DFT results

compound & space group & system & experimental value & functional & remark & result \\
\hline
PbS & - & 2D sheet & - & PBE+SOC & - & ionization energy 4.51 eV \\
PtAl$_2$ & I4/mcm & - & PtAl2 (Fm-3m): volume = 17.20 Å³/atom (diffraction) & PET-OMat-S (machine-learned potential) & - & volume 16.4 Å³/atom \\
Ag$_2$H$_2$OSe & Pm & +4.5% shear strain between [010] and [100] & - & HSE06+D3(BJ) & doubtful: the step to a band edge, which was taken from another method's bands, may not hold here & computed band gap 0.63 eV \\
CdZn$_3$SeTe$_3$ & P4/mmm & - & - & GGA-PBEsol & - & density 7.019 g/cm³; mean distance to the nearest neighbour 2.811 Å; lattice constant a 5.693 Å; lattice constant c 5.623 Å; mean distance from the Zn site to its 6 nearest neighbours 2.835 Å \\
Ti$_2$ZrS$_6$ & P-3m1 & - & - & DFT-LDA & - & lowest optical phonon at the zone centre (negative if imaginary) 37.18 cm⁻¹ \\
Ba3ZrPb2O9 & P-3m1 & - & - & SevenNet-0+D3(BJ) (machine-learned potential) & - & energy of formation -2.34 eV/atom \\
LiInSn & P63/mmc & - & - & r²SCAN & doubtful & density of states within about 0.2 eV of the Fermi level 0.315 states/eV per atom \\
ZrZn$_2$Ga & P4/mmm & - & - & MACE-MPA-0 (machine-learned potential) & - & elastic constant C44 83.09 GPa; Poisson's ratio (Hill average) 0.244; longitudinal speed of sound in a polycrystal 5.454 km/s; transverse speed of sound in a polycrystal 3.175 km/s; elastic Debye temperature 409.1 K \\
Cd & R-3m & - & - & r2SCAN+D3(BJ) & doubtful & mean Fermi velocity 14.55 10⁵ m/s \\
HfMoCN & P3m1 & - & - & GGA-PBE & - & resistivity times mean free path, ρλ (in the basal plane) 11.42 10⁻¹⁶ Ω m²; resistivity times mean free path, ρλ (along c) 124.1 10⁻¹⁶ Ω m² \\
K$_2$TaNbO$_6$ & C2 & - & - & GGA-PBEsol & - & energy of formation -2.60 eV/atom \\
Ga3P2N & Cc & -2.4% uniaxial strain along [010], other dimensions held & - & HSE06@PBE & - & computed band gap 1.90 eV \\
B2 PdLi & - & - & - & PET-OMat-S (machine-learned potential) & without LO-TO splitting & top optical phonon 366 cm-1 \\
Hf$_2$SnSiO$_8$ & I-4m2 & +1.5% biaxial strain in the (001) plane & - & GGA-PBE & - & lowest optical phonon at the zone centre (negative if imaginary) 54.08 cm⁻¹; mean electronic relative permittivity 4.310; long-wavelength refractive index (mean over directions) 2.076; birefringence (extraordinary less ordinary index) 0.142 \\
HfPdCo$_2$Si$_4$ & Pm & at 8 GPa & - & GGA-PBEsol & - & density of states within about 0.2 eV of the Fermi level 0.386 states/eV per atom \\
Cu3Au-type Ni$_3$Pt & - & - & saturation moment per atom = 0.38 μB (Cu3Au type (L1_2), ordered, annealed, ordered; extrapolated to 0 K) & r2SCAN+rVV10 & - & net moment 0.68 μB/atom \\
ordered InP$_{0.5}$As$_{0.5}$ & P3m1 & +3% biaxial strain in the (0001) plane, other dimensions held & - & HSEsol & - & computed band gap 0.30 eV \\
WTi$_2$VO$_8$ & Pmmm & -1.5% uniaxial strain along [100] & - & WC & - & computed band gap 0.00 eV \\
ZrTi$_2$N$_3$ & I4/mmm & -4.5% uniaxial strain along [100] & - & GGA-PBEsol & - & volume 10.0 Å³/atom \\
Hf$_3$ZrTa$_2$N$_6$ & C2 & +2.4% uniaxial strain along [001] & - & PET-OMAD-S (machine-learned potential) & - & volume 11.2 Å³/atom \\
InTe & - & sheet & - & HSE06@PBE & - & ionization energy 5.79 eV \\
KLaTi$_2$O$_6$ & P4/mmm & -1.5% biaxial strain in the (100) plane & - & DFT-LDA & - & lattice constant c 7.631 Å; density 5.451 g/cm³; mean distance to the nearest neighbour 2.056 Å; shortest distance from K to its first shell of neighbours 2.717 Å; longest distance from K to its first shell of neighbours 2.838 Å; strain normal to the (100) plane 1.000 % \\
PbMg$_2$SeTe$_2$ & Imm2 & - & - & SevenNet-l3i5 (machine-learned potential) & - & volume 36.5 Å³/atom \\
wurtzite BeSe & P63mc & - & - & revPBE & - & volume 17.7 Å³/atom \\
Sb$_2$Se$_3$ & - & 2D sheet, on the lattice of Sb2S3 & - & PBE0@PBE & - & computed smallest direct gap 2.002 eV \\
BaTaPO2 & P4/mmm & - & - & r²SCAN & - & density of states within about 0.2 eV of the Fermi level 0.159 states/eV per atom \\
Ti2N2O & Cmc21 & +1.5% biaxial strain in the (010) plane & - & GGA-PBE & - & mean electron mass 1.01 m_e \\
Co$_3$Pd & Imm2 & - & - & DFT-LDA & - & net moment 1.35 μB/atom \\
BaCaTi$_2$O$_6$ & Fm-3m & +0.75% biaxial strain in the (111) plane & - & GGA-PBEsol & - & energy relative to the unstrained cell 1.516 meV/atom; mean in-plane stress, positive in tension 2.789 GPa \\
Co2Au3In3 & P3m1 & -3% uniaxial strain along [0001] & - & DFT-LDA & - & computed band gap 0.00 eV \\
BaCdBiF & P4/nmm & - & - & PBE0@PBE & - & computed band gap 1.43 eV \\
Au$_8$O$_3$S & P-42m & +0.8% biaxial strain in the (001) plane & - & GGA-PBEsol & - & lattice constant a 4.819 Å; lattice constant c 9.640 Å; density 12.28 g/cm³; mean distance to the nearest neighbour 2.058 Å; shortest distance from S to its first shell of neighbours 2.223 Å; longest distance from S to its first shell of neighbours 2.223 Å \\